With PET-OMAD-S (machine-learned potential), we obtain for Mg4La2PtZn [Amm2] a frequency of the lowest Γ-point optical mode (negative values denote imaginary frequencies) of -115.6 cm-1.

Calculations on W5SiN6 [P3m1] with MACE-MPA-0 (machine-learned potential) yield an E_form of -0.29 eV/atom.

With HSE06, we obtain for NpNi2Sn2 [I4/mmm] a magnetization M of 0.00 μ_B/atom.

With r²SCAN, we obtain for RuPt4NiGe4 [Amm2] a cell volume per atom of 15.4 Å³ per atom.

With PBEsol, we obtain for Ti2Fe2Ir2SnAl [P-4m2] a N(E) within ~0.2 eV of E_F of 0.390 states/eV per atom, a spin polarization ratio near the Fermi energy of 85.39 % and a max. atomic spin moment m_s of 0.608 μ_B.

With r²SCAN, we obtain for Pb2FeTaO6 [Pmm2] (remark: not the ground state) a cell volume per atom of 13.2 Å³ per atom.

Calculations on trigonal K₆OSe₂ [P3̄m1, no. 164] (under +4.5% shear between [11̄00] and [0001]) with MACE-MPA-0 (machine-learned potential) yield an E_strained − E_unstrained of 2.319 meV/atom and a shear stress σ_s of 0.547 GPa.

With r²SCAN0, we obtain for rhombohedral ordered In₀.₅Ga₀.₅S₀.₅Se₀.₅ [R3m, no. 160] (biaxially strained by -0.8% in the (0001) plane) a calculated energy gap of 2.64 eV.

With TASK, we obtain for orthorhombic AuCuS [Cmcm, no. 63] a calculated energy gap of 0.30 eV.

Calculations on monoclinic Rb₂AgTlF₆ [C2/m, no. 12] (uniaxially strained by +2% along [100]) with r²SCAN yield an E_strained − E_unstrained of 0.520 meV/atom and a σ (uniaxial, tension positive) of 0.554 GPa.

With r²SCAN0, we obtain for monoclinic Ba₂YInAg₂S₂Se₄ [C2/m, no. 12] a calculated smallest direct gap of 2.316 eV.

With LDA, we obtain for Ni2Ir4GaAl [P4/mmm] (remark: doubtful) a cell volume per atom of 12.6 Å³ per atom.

With PBEsol, we obtain for orthorhombic ordered Ba₀.₅Ca₀.₅MgBi₂ [Imma, no. 74] an E_form of -0.60 eV/atom.

Calculations on tetragonal TiAuIn₂ [P4/mmm, no. 123] with HSE06 yield a calculated energy gap of 0.00 eV.

With r²SCAN+D3(BJ), we obtain for CdSe [R-3m] a cell volume per atom of 27.2 Å³ per atom. As measured, CdSe (P63mc) has a volume of 28.05 Å³/atom (diffraction).

Calculations on orthorhombic Ag₅Al₄ [Immm, no. 71] with LDA yield a N(E) within ~0.2 eV of E_F of 0.370 states/eV per atom.